According to r²SCAN, orthorhombic NbTaRb2O6 (space group No. 44) (remark: without LO-TO splitting) has a highest zone-center phonon frequency of 876 cm⁻¹. At the SevenNet-0 (machine-learned potential) level, tetragonal Nb2SrKO6 (space group No. 123) (remark: without LO-TO splitting) shows a highest zone-center phonon frequency of 656 cm⁻¹. At the HSE06 level, trigonal Zn2AgAu2Ca (space group No. 164) (-3% biaxial strain in the (0001) plane, other dimensions held) (remark: without LO-TO splitting) shows a highest zone-center phonon frequency of 204 cm⁻¹. At the PBEsol level, tetragonal Ti2ZrScAs2 (space group No. 107) (on the lattice of ScZrTi2Sb2) (remark: without LO-TO splitting) shows a highest zone-center phonon frequency of 272 cm⁻¹. According to PBEsol, NaCl-type barium monotelluride (remark: without LO-TO splitting) has a highest zone-center phonon frequency of 96 cm⁻¹. At the PBEsol level, CaPdBi2O6 (space group R3) (remark: without LO-TO splitting) shows a highest zone-center phonon frequency of 625 cm⁻¹. At the r2SCAN+D3(BJ)-ATM level, SiBiTe3 (space group R-3) (remark: without LO-TO splitting) shows a highest zone-center phonon frequency of 495 cm⁻¹. At the PBEsol level, LuTaN2O (space group Fmm2) (remark: without LO-TO splitting) shows a highest zone-center phonon frequency of 944 cm⁻¹. At the PET-OMat-S (machine-learned potential) level, Ag3Sb (space group Pmmn) (+2.25% biaxial strain in the (010) plane) (remark: without LO-TO splitting) shows a highest zone-center phonon frequency of 140 cm⁻¹. According to HSE06, cubic GaRu3 (space group No. 225) (remark: without LO-TO splitting) has a highest zone-center phonon frequency of 212 cm⁻¹. According to PET-MAD-S 1.6 (machine-learned potential), orthorhombic CdCu2GeS2Se2 (space group No. 42) (remark: without LO-TO splitting) has a highest zone-center phonon frequency of 321 cm⁻¹. According to r²SCAN, MgZn3S3Te (space group Pmn21) (remark: without LO-TO splitting) has a highest zone-center phonon frequency of 349 cm⁻¹. According to MACE-MPA-0+D3(BJ) (machine-learned potential), tetragonal Bi2OS2 (space group No. 129) (+3% biaxial strain in the (110) plane, other dimensions held) (remark: without LO-TO splitting) has a highest zone-center phonon frequency of 495 cm⁻¹. According to r²SCAN, trigonal RuLiF6 (space group No. 149) (+3% biaxial strain in the (11-20) plane, other dimensions held) (remark: without LO-TO splitting) has a highest zone-center phonon frequency of 646 cm⁻¹. According to PET-OMAD-S (machine-learned potential), tetragonal PbGe7 (space group No. 121) (remark: without LO-TO splitting) has a highest zone-center phonon frequency of 270 cm⁻¹. At the vdW-DF-cx level, monoclinic MgOF (space group No. 12) (remark: without LO-TO splitting) shows a highest zone-center phonon frequency of 949 cm⁻¹. At the PET-OMAD-S+D3(BJ) (machine-learned potential) level, monoclinic HgAg2Cl2Br2 (space group No. 5) (remark: without LO-TO splitting) shows a highest zone-center phonon frequency of 235 cm⁻¹. According to MACE-MPA-0 (machine-learned potential), tetragonal AgLaSi (space group No. 109) (remark: without LO-TO splitting) has a highest zone-center phonon frequency of 259 cm⁻¹. At the r²SCAN level, triclinic ZrNa2Cs2S3Se (space group No. 1) (remark: without LO-TO splitting) shows a highest zone-center phonon frequency of 383 cm⁻¹. According to HSE06, GaBiO4 (space group Cmmm) (remark: without LO-TO splitting) has a highest zone-center phonon frequency of 733 cm⁻¹. At the r²SCAN level, chalcopyrite CGSe (remark: without LO-TO splitting) shows a highest zone-center phonon frequency of 248 cm⁻¹. In the lab, CuGaSe2 (I-42d) shows a highest zone-centre phonon of 257 cm⁻¹ (polarised infrared reflectivity). At the PET-OMAD-S (machine-learned potential) level, orthorhombic HfCu2BaS4 (space group No. 23) (remark: without LO-TO splitting) shows a highest zone-center phonon frequency of 359 cm⁻¹. At the PBEsol level, monoclinic Na4H2O2BrCl (space group No. 6) (-3% uniaxial strain along [010], other dimensions held) (remark: without LO-TO splitting) shows a highest zone-center phonon frequency of 3614 cm⁻¹. According to r²SCAN, rhombohedral ZnCd2BeTe4 (space group No. 160) (remark: without LO-TO splitting) has a highest zone-center phonon frequency of 460 cm⁻¹. At the PBEsol level, Ti3HfCN3 (space group I4mm) (remark: without LO-TO splitting) shows a highest zone-center phonon frequency of 676 cm⁻¹. According to r²SCAN, super-Cmcm indium monoantimonide (+1.2% uniaxial strain along [001]) (remark: without LO-TO splitting) has a highest zone-center phonon frequency of 156 cm⁻¹. Experimentally, unstrained InSb (zincblende, F-43m) has a highest zone-centre phonon of 179.6 cm⁻¹ (300 K, polarized micro-Raman). According to HSE06, CuSn2GaO4 (space group C2/m) (+1% uniaxial strain along [001]) (remark: without LO-TO splitting) has a highest zone-center phonon frequency of 649 cm⁻¹. According to HSE06, trigonal InCdWF6 (space group No. 149) (remark: doubtful: the cells may be in different spin or electronic states, so their differences needn't come from the stated change; without LO-TO splitting) has a highest zone-center phonon frequency of 666 cm⁻¹. According to PBEsol, rhombohedral GaAsO3 (space group No. 160) (remark: without LO-TO splitting) has a highest zone-center phonon frequency of 744 cm⁻¹. According to PBEsol, cubic MnCr2Zr (space group No. 216) (remark: without LO-TO splitting) has a highest zone-center phonon frequency of 271 cm⁻¹. At the PBEsol level, rhombohedral HgZn2O3 (space group No. 166) (remark: without LO-TO splitting) shows a highest zone-center phonon frequency of 658 cm⁻¹. At the r²SCAN level, monoclinic GaCsTe2 (space group No. 15) (on the lattice of CsGaSe2) (remark: without LO-TO splitting) shows a highest zone-center phonon frequency of 247 cm⁻¹.